Calculated properties

When BN (space group F-43m) (+2% biaxial strain in the (111) plane) is calculated with PET-OMat-S (machine-learned potential), the energy relative to the unstrained cell is 14.08 meV/atom and the mean in-plane stress, positive in tension is 18.31 GPa. We ran r²SCAN+rVV10 on CoTiN2 (space group P3m1) and found that its density of states within about 0.2 eV of the Fermi level is 0.455 states/eV per atom and its mean Fermi velocity is 3.003 10⁵ m/s. When Ni₅Sn₂ (space group P4/mmm, tetragonal) is calculated with r2SCAN, the formation energy is -0.05 eV per atom. We ran BLYP on LaNiO₆Cl (space group P312, trigonal) (remark: not the ground state; doubtful) and found that its formation energy is -0.95 eV per atom. We ran SCAN+rVV10 on C₁₄H₁₀N₂ (space group P2₁/c, monoclinic) and found that its volume is 8.7 Å³ per atom. In the lab, it shows a volume of 9.51 Å³/atom (296 K, diffraction). When Hf₅Fe₄Ge (space group P4/mmm, tetragonal) is calculated with MACE-MPA-0 (machine-learned potential) (remark: doubtful: the cell is unstable against strain in DFT), the elastic constant C44 is 13.08 GPa, the Poisson's ratio (Hill average) is 0.393, the longitudinal speed of sound in a polycrystal is 3.602 km/s, the transverse speed of sound in a polycrystal is 1.514 km/s and the elastic Debye temperature is 201.8 K. We ran r2SCAN on Sr₆N₂BiSb (space group Fm3̄m, cubic) and found that its calculated band gap is 0.56 eV. We ran OFR2 on Nb₃Pd₄Si₄ (space group Immm, orthorhombic) (remark: doubtful: it includes the strain energy of another functional's geometry) and found that its formation energy is -0.55 eV per atom. When Ag2ZrCl6 (space group R-3) is calculated with RS-DDH, the calculated smallest direct gap is 4.691 eV. When manganese tetraboride (space group Pnnm, orthorhombic) is calculated with v2-sregTM, the net magnetic moment is 0.12 μB per atom. When Cs4RbAuO2Te (space group P4/mmm) (on the lattice of Cs4RbAuO2Se) is calculated with r2SCAN, the elastic constant C33 is 55.04 GPa, the elastic constant C44 is 6.32 GPa, the Poisson's ratio (Hill average) is 0.332, the longitudinal speed of sound in a polycrystal is 2.735 km/s, the transverse speed of sound in a polycrystal is 1.371 km/s and the elastic Debye temperature is 137.8 K. We ran optB88-vdW on ZrCoGa₅ (space group P4/mmm, tetragonal) (remark: doubtful: it includes the strain energy of another functional's geometry) and found that its formation energy is -0.35 eV per atom. When Mg₂CuFeO₃Se (space group P4/nmm, tetragonal) is calculated with HSE06, the net magnetic moment is 0.62 μB per atom. When paramontroseite vanadium(IV) oxide (under uniaxial strain of -1% in the [001] direction) is calculated with r2SCAN, the longest distance from O to its first shell of neighbours is 2.084 Å and the mean transverse strain is 0.368 %. We ran SevenNet-l3i5 (machine-learned potential) on niobium(IV) oxide (space group C2/m, monoclinic) and found that its volume is 14.0 Å³ per atom. In experiments on NbO2 (I41/a), the volume is 11.68 Å³/atom (diffraction). We ran HSE06 on diindium selenide (space group C2/m, monoclinic) ((100) plane strained biaxially by +2.4%) and found that its calculated band gap is 0.00 eV.